DFT (PBEsol) predicts that the (110) SnAgNi2 surface (Fm-3m) (t_film = 6.5 Å) has a DOS near EF (about ±0.2 eV) of 0.742 states/eV per atom.
PBEsol+D3(BJ) gives the (110) surface of Li2ClF (P4/mmm) (9.5 Å film) (remark: doubtful: the cells may differ in a second way, such as a distortion that only some of them made, so their differences needn't come from the stated change) an electron affinity (EA) of 0.4 eV.
DFT (PBEsol) predicts that ordered Cd0.75Hg0.25Te (Pm) has a lattice parameter a of 7.530 angstrom, a cell parameter along the b axis of 4.597 angstrom and a c-axis lattice parameter of 7.937 angstrom.
DFT-LDA predicts that P on the Sb site (P_Sb) (7-fold site) in Mo3Sb7 (Im-3m) (1 in every 28 substituted) (remark: doubtful) has a DOS near EF (about ±0.4 eV) of 0.689 states/eV per atom.
HSE06@PBE gives a sheet of MoW2S6 (Cm) (1L) an IP of 6.0 eV.
DFT-LDA gives the (001) Na3SbS4 surface (I-43m) (t_film = 17.8 Å) an IP of 6.2 eV.
Experimentally, bulk HfSe2 (1T, P-3m1) has a smallest direct gap of 2.02 eV (reflectivity). r2SCAN+rVV10 predicts that a sheet of CdI2-type HfSe2 (3 layers thick) has a theoretical minimum direct energy gap of 1.752 eV.
r2SCAN meta-GGA predicts that the (0001) surface of beta-Ge3N4 (P63/m) (7.7 Å film) (remark: doubtful: it includes the strain energy of another functional's geometry) has a surface energy σ of 2.3 J/m².
SCAN gives the (010) surface of cerussite (PbCO3) (t_film = 10.5 Å) (remark: doubtful: it includes the strain energy of another functional's geometry) a surface energy σ of 0.4 J/m².
MACE-MPA-0 (machine-learned potential) predicts that ThHfSi2O8 (I-4m2) has a polycrystalline shear wave velocity of 3.195 km s⁻¹ and an elastic-constant Debye temperature TD of 460.8 K.
rev-vdW-DF2 gives NiMnCl2I2 (Cm) a lattice parameter a of 12.59 angstrom, a cell parameter along the b axis of 3.804 angstrom, a c-axis lattice parameter of 6.552 angstrom, a ρ of 4.716 g cm⁻³, an avg. NN distance rNN of 2.560 angstrom and a lattice parameter β (conventional cell) of 100.4 deg.
DFT (PBEsol) gives the (100) ordered Hf0.5Ti0.5GeSi surface (C2) (t_film = 8.7 Å) a surface energy σ of 1.7 J/m².
DFT (PBE) gives a (10-10) film of MgO (about 12 Å thick) an IP of 5.3 eV.
PET-OMat-S (machine-learned potential) gives the (010) Ag2Na3Cl5 surface (Immm) (t_film = 8.3 Å) a surface energy σ of 0.1 J/m².
DFT (PBE) predicts that the (11-20) surface of PbSnSe2 (R-3m) (8.7 Å film) has an IP of 4.6 eV.
rev-vdW-DF2 predicts that a sheet of NbTaPdS6 (Cm) (2 layers thick) has a workfunction of 5.7 eV.
DFT (PBEsol) gives the (111) L12 Ag3Mg surface (t_film = 4.7 Å) a surface energy σ of 0.9 J/m².
DFT-LDA gives Si substituting for P in AlB3P2Sb2 (Cmm2) (1 in 8) (remark: doubtful: it includes the strain energy of another functional's geometry) a substitution energy of 0.7 eV.
DFT (PBE) gives MgSiN2 (P3m1) a volume per atom of 11 Å3/atom.
DFT (PBE) predicts that Cu substituting for Li in beta-LiAl (Fd-3m) (1 in 16) has a lattice parameter a of 6.340 angstrom, a mean dopant-site bond length (CN = 8) of 2.687 angstrom and a relative change in mean atomic volume of -0.663 %.
MACE-MPA-0+D3(BJ) (machine-learned potential) gives ordered BiI0.75Br0.25 (Cm) a Voigt–Reuss–Hill shear modulus of 6.90 GPa, an E_VRH of 18.07 GPa, a highest Γ-point phonon frequency of the simulation cell of 129.3 cm⁻¹, a formation energy referenced to the C2/m phases of BiI and BiBr of 1.271 meV/atom and a Poisson's ratio (Voigt–Reuss–Hill average) of 0.310.
HSE06@PBE predicts that SnCN2H5IBr2 (Pm) has a theoretical band gap of 1.5 eV.
r2SCAN meta-GGA predicts that the (0001) ordered Si0.5Ge0.5 surface (R-3m) (6.5 Å thick hydrogen-passivated film) has an electron affinity (EA) of 3.3 eV.
DFT (PBEsol) gives the (100) surface of Si5C2Ge3 (Imm2) (5.2 Å film) a DOS near EF (about ±0.2 eV) of 0.279 states/eV per atom.
PBE+U predicts that OsCuO3 (R-3c) has a DOS near EF (about ±0.4 eV) of 0.660 states/eV per atom.
PET-MAD-S 1.6 (machine-learned potential) predicts that Ga on the In site (Ga_In) in ordered Sc0.75In0.25N (Pmmm) (1 in every 4 substituted) has a substitution energy of -0.3 eV.
r2SCAN meta-GGA predicts that NbTaY2O7N (P1) (middle one of the dopant pairs) (remark: doubtful: it includes the strain energy of another functional's geometry) has a pair interaction energy E_int (negative values indicate attraction) of 0.003 eV.
HSE06@PBE predicts that the (11-20) surface of CdZn2Te3 (P3m1) (8.9 Å film) has an IP of 5.8 eV.
r2SCAN+D3(BJ) gives P on the Se site (P_Se) (site 1 of 4) in PtSnS2Se2 (P3m1) (1 in every 12 substituted) a total spin moment ms of the cell of 0.991 μB and a largest on-site spin moment of 0.207 μB.
PBE+D3(BJ) gives O on the F site (O_F) in sellaite (MgF2) (1-in-16 doping, with +1.5% equibiaxial strain parallel to (001)) a total spin moment ms of the cell of 1 μB and a largest on-site spin moment of 0.987 μB.
DFT (PBEsol) predicts that the (110) Al2RhIr surface (P4/mmm) (t_film = 10.5 Å) has a workfunction of 5.1 eV.
DFT (PBE) predicts that SrLiB3S6 (Cc) has an electron effective mass m* of 1.94 m_0.